- AsPTe2S4 in P1, 2 + 2 superlattice: MVS calculated band gap 1.46 eV
- AgCuAl2Se2Te2 in C2: DFT (PBEsol) calculated band gap 0.79 eV
- chalcopyrite ZnGeAs2: HSE06 hybrid DFT calculated band gap 1.03 eV [measured: band gap = 1.15 eV]
- wolframite-type MgWO4 in P2/c: optB88-vdW calculated band gap 3.37 eV [measured: band gap = 4.06 eV (wolframite, monoclinic)]
- Cu2MoTi3 in P4/mmm: HSE06 hybrid DFT calculated band gap 0.00 eV
- HgCdSeS in R3m, superlattice, 1/1 stacking: SCAN+rVV10 calculated band gap 0.00 eV
- TaMo2 in Fd-3m: HISS calculated band gap 0.00 eV
- YScTa2Ir4Sb4 in P21, 2 + 2 superlattice: DFT (PBEsol) calculated band gap 0.73 eV
- SnHgSr2 in P4/mmm: HSE06 hybrid DFT calculated band gap 0.00 eV
- Cr3Au in Pm-3n: r2SCAN meta-GGA calculated band gap 0.00 eV
- NiCuSn4 in P4/mmm: LDA (VWN) calculated band gap 0.00 eV
- TiB in Pnma: LAK calculated band gap 0.00 eV [measured: band gap = 0 eV (a metal, no gap)]